DFT results

We ran PBEsol on a nanosheet of monoclinic HfSe4Ta (space group P2/m) (1 layer) and found that its vacuum work function is 4.90 eV.
Experiment gives Be2CaGe2 (P4/nmm) a = 4.02, c = 9.92 Å (Be2CaGe2 type, X-ray diffraction). We ran PBE on tetragonal Be2CaGe2 (space group P4/nmm) and found that its lattice constant a is 4.041 angstrom and its lattice constant c is 9.891 angstrom.
We ran PBE+D3(BJ) on a nanosheet of monoclinic GaNbS2Se2 (space group Pm) (2 layers) (remark: doubtful) and found that its vacuum work function is 5.56 eV.
When a film, in (0001) orientation, of Co2Fe3 (about 8 Å thick ({111} on the underlying cubic axes), with Pd for the outermost Co) is calculated with LDA, the vacuum work function is 4.80 eV.
When the (11-20) rhombohedral CdN2Si surface (space group R3m) (7.8 Å film) is calculated with WC, the electron affinity is 4.50 eV.
When a nanosheet of rhombohedral GaInSSe (space group R3m) (1 layer) is calculated with HSE06@PBE, the calculated E_gap is 2.67 eV.
We ran HSE06 on trigonal Pb2SeSnTe2 (space group P-3m1) and found that its calculated Eg (direct) is 0.778 eV.
We ran PBE on a substitutional Ga impurity at the Cd site (Ga(Cd)) in orthorhombic CaCdSSe (space group Pmm2) (12.5% Ga) and found that its lattice constant a is 4.399 angstrom, its b-axis lattice constant is 4.468 angstrom, its lattice constant c is 6.184 angstrom, its mean distance between the dopant and its 4 nearest neighbours is 2.524 angstrom and its volume change per atom is -0.404 %.
We ran PW91 on the (001) FeSi-type AlPt surface (9.8 Å film) and found that its DOS within ~0.2 eV of EF is 0.288 states/eV per atom.
Experiment gives CdO (Fm-3m) a mean surface energy of 0.5 J/m² (rough surface enthalpy from heat of dissolution of powder, heat of solution calorimetry). We ran PBE on the (110) zinc-blende cadmium oxide surface (9.0 Å film) (remark: doubtful: it includes the strain energy of another functional's geometry) and found that its surface energy σ is 0.74 J/m^2.
When In2Ga4Se3S3 (space group Cm) is calculated with r2SCAN+D3(BJ), the lattice constant a is 19.55 angstrom, the b-axis lattice constant is 3.744 angstrom, the lattice constant c is 8.338 angstrom, the theoretical density is 4.736 g/cc, the mean nearest-neighbour (NN) spacing is 2.406 angstrom and the cell angle beta (conventional cell) is 104.7 °.
We ran LDA on orthorhombic As2Ga3P (space group Pmm2) and found that its calculated max. energy gap near EF is 0.804 eV and its calculated HOMO-LUMO energy gap ΔEHL is 0.804 eV.
We ran PBEsol on the (100) orthorhombic osmium diboride surface (7.2 Å film) and found that its vacuum work function is 5.22 eV.
We ran PBE on neutral Hf on the Ti site (Hf(Ti)) in rhombohedral CHfNTi (space group R3m) (28-atom cell) and found that its average outward movement of the atoms coordinating the defect site is 0.038 angstrom and its maximum change in position of a host atom is 0.042 angstrom.
When orthorhombic Cd2GeO8SnZn2 (space group Pmm2) is calculated with HSE06, the calculated E_gap is 2.08 eV.
We ran vdW-DF-C09 on the (110) surface of HfZrO4 (space group I41/a) (5.4 Å film) and found that its calculated E_gap is 2.84 eV.
When a substitutional Sn impurity at the Ga site (Sn(Ga)) in GaSb (gallium antimonide) (1 in 16) is calculated with PBE, the lattice constant a is 6.258 angstrom, the mean distance between the dopant and its 4 nearest neighbours is 2.860 angstrom and the volume change per atom is 2.030 %.
When a nanosheet of WSe2 (tungsten diselenide) is calculated with r2SCAN+rVV10, the ionisation energy is 5.36 eV.
We ran LDA+U on BaSrMn2O6 (space group P-6m2) (remark: not the ground state) and found that its cell volume per atom is 12.6 Å³ per atom.
In the lab, ZnTe (F-43m) shows a surface energy of 0.56 J/m² ((110) face, fracture energy, fracture experiments). When the (11-20) wurtzite zinc telluride surface (6.4 Å film) is calculated with PET-OMAD-S+D3(BJ) (machine-learned potential), the surface energy σ is 0.56 J/m^2.
When neutral Al on the Co site (Al(Co)) in tetragonal Al4CoNiRh2 (space group P4/mmm) (32-atom cell) is calculated with PBEsol, the average outward movement of the atoms coordinating the defect site is 0.111 angstrom and the maximum change in position of a host atom is 0.112 angstrom.
We ran r2SCAN+rVV10 on a nanosheet of rhombohedral Bi2GeTe4 (space group R3m) (1 layer) (remark: doubtful: it includes the strain energy of another functional's geometry) and found that its formation energy from the elements is -0.14 eV per atom.
Experiment gives the (001) surface of TiO2 (P42/mnm) an ionisation energy of 7.57 eV (single crystal, (001) face, UPS work function plus XPS valence-band edge). We ran HSE06 on the (001) rutile titanium dioxide surface (5.9 Å film) and found that its ionisation energy is 7.85 eV.
We ran r2SCAN on the (0001) surface of WRh3 (space group P63/mmc) (10.8 Å film) and found that its DOS within ~0.2 eV of EF is 0.964 states/eV per atom.